DFT results

[PET-MAD-S 1.6 (machine-learned potential)] AlBaHSi (P3m1), +1% biaxial strain parallel to (0001): cell volume per atom = 21.4 Å³/atom
[GGA-PBEsol] 14H-CSi, +3% biaxial strain parallel to (101̄0): cell volume per atom = 10.9 Å³/atom [experiment: unstrained CSi (P3m1): volume = 10.35 Å³/atom (diffraction)]
[CHGNet 0.3.0+D3(BJ) (machine-learned potential)] Sc3InN4 (Pm-3m), -2.4% biaxial strain in the (001) plane: cell volume per atom = 11.2 Å³/atom
[r²SCAN] ordered Hf₀.₂Zr₀.₈O₂ (I4/m): cell volume per atom = 10.9 Å³/atom
[PBE+D3(BJ)] AlB₃N₄ (Imm2), pressure: 1 GPa: cell volume per atom = 10.0 Å³/atom
[GGA-PBE] matlockite-type BrFSr (P4/nmm): cell volume per atom = 22.7 Å³/atom
[r²SCAN] GeSi₁₁ (Pmm2), uniaxial [010] strain of +3%: cell volume per atom = 20.8 Å³/atom
[revPBE] ordered Cs₀.₅Na₀.₅F (R3̄m), +1% biaxial strain parallel to (0001): cell volume per atom = 22.0 Å³/atom
[GGA-PBEsol] CsCl-type RuSi, -1% biaxial strain parallel to (001): cell volume per atom = 12.2 Å³/atom
[GGA-PBEsol] B2 MoTa: cell volume per atom = 16.3 Å³/atom
[PET-OMat-S (machine-learned potential)] CoGeNiSi (P4mm): cell volume per atom = 12.3 Å³/atom
[MACE-MPA-0 (machine-learned potential)] KNb₂O₆Sc (Amm2): cell volume per atom = 13.5 Å³/atom
[GGA-PBEsol] rock-salt BrLi: cell volume per atom = 19.8 Å³/atom [experiment: volume = 20.81 Å³/atom (diffraction)]
[r²SCAN] O₈V₃W (C2/m): cell volume per atom = 10.4 Å³/atom
[GGA-PBEsol] N₂Pb₂Zn (I4/mmm), pressure: 2.5 GPa: cell volume per atom = 17.2 Å³/atom
[PBE+D3(BJ)] AsCd₂Cl (P3m1): cell volume per atom = 29.2 Å³/atom
[PET-MAD-S 1.6 (machine-learned potential)] Al₂BaHfO₆ (P4/mmm), pressure: 20 GPa: cell volume per atom = 9.6 Å³/atom
[GGA-PBE] FeBi2SnO6 (Cm) (remark: not the ground state): cell volume per atom = 15.0 Å³/atom
[GGA-PBEsol] W2HfSnSe8 (C2/m): cell volume per atom = 23.4 Å³/atom
[r²SCAN] Bi₂CaMg₂ (P3̄m1), uniaxial [0001] strain of +3%: cell volume per atom = 30.7 Å³/atom [experiment: unstrained Bi2CaMg2 (P-3m1): volume = 29.76 Å³/atom (diffraction)]
[r²SCAN] N₈Si₃Zr₃ (C2): cell volume per atom = 11.9 Å³/atom
[r²SCAN] Ag2In3 (C2/m), at 0.5 GPa: cell volume per atom = 21.6 Å³/atom
[MACE-MPA-0 (machine-learned potential)] PtSiTi (Pnma), -2.4% biaxial strain parallel to (100): cell volume per atom = 14.7 Å³/atom
[GGA-PBE] Zr6FeTe2 (P-62m): cell volume per atom = 21.2 Å³/atom
[LDA] Li₂S₄SnZn (I4̄2m), uniaxial [100] strain of -1.5%: cell volume per atom = 20.1 Å³/atom
[SevenNet-l3i5 (machine-learned potential)] monoclinic ClKO₃: cell volume per atom = 18.7 Å³/atom [experiment: volume = 17.05 Å³/atom (diffraction)]
[GGA-PBE] FHfInN₂ (P6̄m2): cell volume per atom = 14.3 Å³/atom
[GGA-PBEsol] CdHgS2 (Ima2): cell volume per atom = 25.1 Å³/atom
[PBE+D3(BJ)] S₅SeSn₃ (P3m1), -2.25% biaxial strain parallel to (0001): cell volume per atom = 22.4 Å³/atom
[PET-OMAD-S (machine-learned potential)] LaO₉Y₅ (Cm), -0.8% biaxial strain parallel to (001): cell volume per atom = 13.9 Å³/atom
[GGA-PBEsol] InO₃Sc (R32), pressure: 8 GPa: cell volume per atom = 11.7 Å³/atom
[optB88-vdW] γ-GaSe, +2% biaxial strain parallel to (0001): cell volume per atom = 26.9 Å³/atom [experiment: unstrained GaSe (P63/mmc): volume = 24.13 Å³/atom (diffraction)]